Simulation summary

FePt$_2$ (#141) by MACE-MPA-0 (machine-learned potential) (remark: not the ground state) → volume 14.7 Å³/atom
Cd$_2$MgO$_4$Sn (#44), external pressure of 5 GPa by PET-MAD-S 1.6 (machine-learned potential) → volume 14.1 Å³/atom
ordered ZnInAsSe$_{0.5}$S$_{0.5}$ (#6) by GGA-PBEsol → volume 24.7 Å³/atom
2H-NbSe2 (P63/mmc) by GFN1-xTB (tight binding) (remark: doubtful: a label or description may not fit the structure that was computed) → volume 17.8 Å³/atom; vs measured: volume 21.44 Å³/atom (diffraction)
AsS$_4$Ti (#10) by r2SCAN+D3(BJ) → volume 19.8 Å³/atom
NiSi$_3$TiW (#38) by GGA-PBEsol → volume 13.3 Å³/atom
BeHgS$_3$Zn (#44) by MACE-MPA-0 (machine-learned potential) → volume 20.0 Å³/atom
C$_{10}$H$_8$N$_2$S$_2$ (#14), external pressure of 1 GPa by HSE06+D3 → volume 10.2 Å³/atom; vs measured: C10H8N2S2 (P21/c) at ambient pressure: volume 10.94 Å³/atom (153 K, diffraction)
Al$_3$ReSi$_2$Zr$_3$ (#189), +1% uniaxial strain parallel to [0001] by PET-OMAD-S (machine-learned potential) → volume 17.0 Å³/atom
Al$_4$CoCuO$_8$ (#216) by r²SCAN → volume 9.4 Å³/atom
AgBiCa (#187) by PET-OMat-S (machine-learned potential) → volume 27.8 Å³/atom
C$_4$H$_{12}$I$_4$N$_2$ (#2) by r2SCAN+D3(BJ) → volume 14.4 Å³/atom; vs measured: volume 14.31 Å³/atom (85 K, diffraction)
C6H8O2 (C2/c) by r2SCAN+rVV10 → volume 8.6 Å³/atom; vs measured: volume 9.31 Å³/atom (150 K, diffraction)
CoPdSi$_2$ (#26) by GGA-PBEsol → volume 12.9 Å³/atom
MoReS4 (P21/m) by r2SCAN+D3(BJ) → volume 18.1 Å³/atom
A-type Y2O3 (P-3m1) by LDA+SOC → volume 12.9 Å³/atom; vs measured: Y2O3 (Ia-3): volume 14.81 Å³/atom (diffraction)